Calculated properties

| formula | space group | experiment | theory | cell volume per atom [Å3/atom] |
|---|---|---|---|---|
| Al$_2$In$_4$Sr$_3$ | C2/m | - | DFT-r2SCAN | 29.1 |
| KO$_3$I | P2$_1$/m | KO3I (P1): volume 17.78 Å³/atom (diffraction) | DFT-PBEsol | 18.9 |